First-principles data

According to BEEF-vdW, hexagonal RbZnP (space group P-6m2, #187) has a ΔHf of -0.5 eV/atom.
At the DFT-LDA level, orthorhombic RuIrCu2Al2 (space group Fmm2, #42) shows a ΔHf of -0.1 eV/atom.
According to r²SCAN, monoclinic PbSnMgTe3 (space group C2/m, #12) (C2-ordered, unlike-pair fraction 57%) (remark: doubtful: a label or description may not fit the structure that was computed) has a ΔHf of -0.6 eV/atom.
At the MACE-MPA-0 (machine-learned potential) level, tetragonal FeCu (space group P4/mmm, #123) shows a ΔHf of 0.1 eV/atom. When FeCu (alloy, Fm-3m) is measured, the formation enthalpy is 25.99 kJ/mol (DSC heat of decomposition into Fe and Cu).
At the r²SCAN level, tetragonal AgCu2ZrSe4 (space group I-42m, #121) shows a ΔHf of -0.6 eV/atom.
According to r²SCAN, orthorhombic Sc4AsSe3 (space group Cmmm, #65) has a ΔHf of -1.8 eV/atom.
At the GGA-PBEsol level, tetragonal Y2Pt4ZnPb3 (space group P-4m2, #115) shows a ΔHf of -0.5 eV/atom.
According to DFT-LDA, cubic ZrS2 (space group Fd-3m, #227) has a ΔHf of -1.7 eV/atom. In the lab, ZrS2 (P-3m1) shows a formation enthalpy of -135.3 kcal/mol (298 K).